Simulation summary

a learned potential, at 300 K with vibrations, on a structure that the potential relaxed and DFT didn't run on Cu5Te2Br (space group Pnma) finished: volume at 300 K from a machine-learned potential including vibrational effects = 19.08 Å^3/atom
a learned potential, at 300 K with vibrations, on a structure that the potential relaxed and DFT didn't run on TbPd2AsP (space group I4mm) finished: volume at 300 K from a machine-learned potential including vibrational effects = 17.33 Å^3/atom
a learned potential, at 300 K with vibrations, on a structure that the potential relaxed and DFT didn't run on NbCoB2 (space group Pnma) finished: volume at 300 K from a machine-learned potential including vibrational effects = 9.58 Å^3/atom [experiment: volume = 9.72 Å³/atom (diffraction)]
a learned potential, at 300 K with vibrations, on a structure that the potential relaxed and DFT didn't run on HoPd7Ge2 (space group I4/mmm) finished: volume at 300 K from a machine-learned potential including vibrational effects = 16.43 Å^3/atom
a learned potential, at 300 K with vibrations, on a structure that the potential relaxed and DFT didn't run on Pd2In3Pb (space group Pmma) finished: volume at 300 K from a machine-learned potential including vibrational effects = 22.26 Å^3/atom
a learned potential, at 300 K with vibrations, on a structure that the potential relaxed and DFT didn't run on Ca2MgNi3N3 (space group C2/c) finished: volume at 300 K from a machine-learned potential including vibrational effects = 14.05 Å^3/atom
a learned potential, at 300 K with vibrations, on a structure that the potential relaxed and DFT didn't run on LiNi2MnO4 (space group Cmmm) finished: volume at 300 K from a machine-learned potential including vibrational effects = 9.10 Å^3/atom
a learned potential, at 300 K with vibrations, on a structure that the potential relaxed and DFT didn't run on Tm3Ga2Ge3 (space group Cmcm) finished: volume at 300 K from a machine-learned potential including vibrational effects = 19.96 Å^3/atom
a learned potential, at 300 K with vibrations, on a structure that the potential relaxed and DFT didn't run on W3Pt (space group P2_1/m) finished: volume at 300 K from a machine-learned potential including vibrational effects = 15.55 Å^3/atom
a learned potential, at 300 K with vibrations, on a structure that the potential relaxed and DFT didn't run on ScReC2 (space group P6_3/mmc) finished: volume at 300 K from a machine-learned potential including vibrational effects = 10.69 Å^3/atom
a learned potential, at 300 K with vibrations, on a structure that the potential relaxed and DFT didn't run on Ba4Hg3 (space group I-43d) finished: volume at 300 K from a machine-learned potential including vibrational effects = 39.99 Å^3/atom
a learned potential, at 300 K with vibrations, on a structure that the potential relaxed and DFT didn't run on HoPd5Ge3 (space group Amm2) finished: volume at 300 K from a machine-learned potential including vibrational effects = 16.24 Å^3/atom
a learned potential, at 300 K with vibrations, on a structure that the potential relaxed and DFT didn't run on Cu2S (space group Pbcm) finished: volume at 300 K from a machine-learned potential including vibrational effects = 15.97 Å^3/atom [experiment: Cu2S (P43212): volume = 15.02 Å³/atom (diffraction)]
a learned potential, at 300 K with vibrations, on a structure that the potential relaxed and DFT didn't run on Li5NdB16O28 (space group P1) finished: volume at 300 K from a machine-learned potential including vibrational effects = 9.50 Å^3/atom
a learned potential, at 300 K with vibrations, on a structure that the potential relaxed and DFT didn't run on Zr5Ga3H (space group P63/mcm) finished: volume at 300 K from a machine-learned potential including vibrational effects = 18.03 Å^3/atom
a learned potential, at 300 K with vibrations, on a structure that the potential relaxed and DFT didn't run on V13OsSb2 (space group Fm-3) finished: volume at 300 K from a machine-learned potential including vibrational effects = 14.46 Å^3/atom